Simulation summary

CoNb3S6 (P6_322, #182) by r2SCAN+rVV10 -> max. atomic moment 2.05 Bohr magnetons, magnetisation μ0M 0.00 T, magnitude of the spin polarization at the Fermi level 0.00 %, energy advantage of parallel spin alignment over the best alternative arrangement -15 meV per magnetic atom [measured: ordered moment = 1.96 μB (single crystal, for Co, single-crystal neutron diffraction)]
MnNi6Zn (P4/mmm) by r2SCAN -> max. atomic moment 3.48 Bohr magnetons, magnetisation μ0M 0.88 T, magnitude of the spin polarization at the Fermi level 40 %, energy advantage of parallel spin alignment over the best alternative arrangement 39 meV per magnetic atom
Ruddlesden-Popper Sr3Fe2O6 by r2SCAN -> max. atomic moment 3.57 Bohr magnetons, magnetisation μ0M 0.00 T, energy advantage of parallel spin alignment over the best alternative arrangement -265 meV per magnetic atom
Cu11O2(AsO4)6 (P-1, #2) by r2SCAN+U (remark: the magnetic order is undecided) -> max. atomic moment 0.73 Bohr magnetons, magnetisation μ0M 0.12 T, energy advantage of parallel spin alignment over the best alternative arrangement -10 meV per magnetic atom
O3-NaCrO2 (R-3m, #166) by r2SCAN+U -> max. atomic moment 2.45 Bohr magnetons, magnetisation μ0M 0.00 T, energy advantage of parallel spin alignment over the best alternative arrangement -19 meV per magnetic atom
Fe5Ni7 (P4/mmm, #123) by r2SCAN -> max. atomic moment 3.14 Bohr magnetons, magnetisation μ0M 1.70 T, magnitude of the spin polarization at the Fermi level 49 %, energy advantage of parallel spin alignment over the best alternative arrangement 45 meV per magnetic atom
Mn4Al5 (C2/m, #12) by r2SCAN -> max. atomic moment 3.16 Bohr magnetons, magnetisation μ0M 0.00 T, magnitude of the spin polarization at the Fermi level 0.00 %, energy advantage of parallel spin alignment over the best alternative arrangement -59 meV per magnetic atom
La2CoH6 (Fm-3m, #225) by r2SCAN -> max. atomic moment 1.26 Bohr magnetons, magnetisation μ0M 0.00 T, magnitude of the spin polarization at the Fermi level 0.00 %, energy advantage of parallel spin alignment over the best alternative arrangement -37 meV per magnetic atom
Mn3Co4Si (I4/mmm, #139) by r2SCAN -> max. atomic moment 3.12 Bohr magnetons, magnetisation μ0M 1.69 T, magnitude of the spin polarization at the Fermi level 99 %, energy advantage of parallel spin alignment over the best alternative arrangement 106 meV per magnetic atom
Cr4Al3 (I4/mmm, #139) by r2SCAN -> max. atomic moment 3.31 Bohr magnetons, magnetisation μ0M 0.00 T, magnitude of the spin polarization at the Fermi level 0.00 %, energy advantage of parallel spin alignment over the best alternative arrangement -164 meV per magnetic atom
Fe2P (P-62m, #189) by r2SCAN -> max. atomic moment 2.46 Bohr magnetons, magnetisation μ0M 1.11 T, magnitude of the spin polarization at the Fermi level 62 %, energy advantage of parallel spin alignment over the best alternative arrangement 35 meV per magnetic atom [measured: ordered moment = 0.92 μB (single crystal, for Fe, 77 K, polarized neutron diffraction at liquid-nitrogen temperature), saturation moment per atom = 0.98 μB (single crystal, 4.2 K, magnetization along the principal axes)]
Sr4Ac (R-3m, #166) by r2SCAN -> max. atomic moment 0.32 Bohr magnetons, magnetisation μ0M 0.00 T, magnitude of the spin polarization at the Fermi level 0.00 %, energy advantage of parallel spin alignment over the best alternative arrangement -43 meV per magnetic atom
Ni3(AsO4)2 (Cmce) by r2SCAN+U (remark: the magnetic order is undecided) -> max. atomic moment 1.71 Bohr magnetons, magnetisation μ0M 0.17 T, energy advantage of parallel spin alignment over the best alternative arrangement -4 meV per magnetic atom
Mn2FeCoP2 (Pmc21) by r2SCAN -> max. atomic moment 3.46 Bohr magnetons, magnetisation μ0M 0.00 T, magnitude of the spin polarization at the Fermi level 0.00 %, energy advantage of parallel spin alignment over the best alternative arrangement -18 meV per magnetic atom
CaVO2 (R-3m, #166) by r2SCANh -> max. atomic moment 2.20 Bohr magnetons, magnetisation μ0M 0.00 T, energy advantage of parallel spin alignment over the best alternative arrangement -138 meV per magnetic atom
C14 Laves phase ZrFe2 by r2SCAN -> max. atomic moment 2.63 Bohr magnetons, magnetisation μ0M 0.95 T, magnitude of the spin polarization at the Fermi level 14 %, energy advantage of parallel spin alignment over the best alternative arrangement 126 meV per magnetic atom [measured: ZrFe2 (C15, Fd-3m): saturation moment per atom = 1.07 μB; ZrFe2 (MgCu2 type, Fd-3m): ordered moment = 1.56 μB (for Fe)]
α″-Fe8N by r2SCAN -> max. atomic moment 3.02 Bohr magnetons, magnetisation μ0M 2.43 T, magnitude of the spin polarization at the Fermi level 39 %, energy advantage of parallel spin alignment over the best alternative arrangement 223.1 meV per magnetic atom [measured: ordered moment = 2.8 μB (α'', powder, for Fe, 298 K, average over Fe sites, approximate, neutron diffraction), saturation magnetisation = 2.3 T (α'', 4.2 K)]
YCo3 (Cmcm, #63) by r2SCAN -> max. atomic moment 1.87 Bohr magnetons, magnetisation μ0M 0.83 T, magnitude of the spin polarization at the Fermi level 36 % [measured: YCo3 (R-3m): ordered moment = 0.4 μB (single crystal, for Co, polarised neutron diffraction), saturation moment per atom = 0.38 μB (crystalline, average Co moment)]
Li3MnNb4O12 (P1, #1) by r2SCAN -> max. atomic moment 4.03 Bohr magnetons, magnetisation μ0M 0.22 T, magnitude of the spin polarization at the Fermi level 68 %, energy advantage of parallel spin alignment over the best alternative arrangement 5 meV per magnetic atom
SmCrTeO6 (P-31c, #163) by r2SCAN+U (remark: 4f moments left out) -> max. atomic moment 2.43 Bohr magnetons, magnetisation μ0M 0.00 T, energy advantage of parallel spin alignment over the best alternative arrangement -5 meV per magnetic atom
Co3Al2B2 (Cmmm, #65) by r2SCAN -> max. atomic moment 0.84 Bohr magnetons, magnetisation μ0M 0.39 T, magnitude of the spin polarization at the Fermi level 5 %, energy advantage of parallel spin alignment over the best alternative arrangement 22 meV per magnetic atom
YMn2O5 (Pbam) by r2SCAN+U -> max. atomic moment 3.27 Bohr magnetons, magnetisation μ0M 0.00 T, energy advantage of parallel spin alignment over the best alternative arrangement -7 meV per magnetic atom [measured: YMn2O5 (phase not stated): ordered moment = 2.78 μB (for Mn, 4.2 K, Mn4+ site, helical order, neutron diffraction)]
Fe3Al2B2 (Cmmm, #65) by r2SCAN (remark: the magnetic order is undecided) -> max. atomic moment 1.78 Bohr magnetons, magnetisation μ0M 0.00 T, magnitude of the spin polarization at the Fermi level 0.00 %, energy advantage of parallel spin alignment over the best alternative arrangement -1 meV per magnetic atom
Sr2V3O9 (Cc, #9) by r2SCAN+U -> max. atomic moment 0.71 Bohr magnetons, magnetisation μ0M 0.00 T, energy advantage of parallel spin alignment over the best alternative arrangement -4 meV per magnetic atom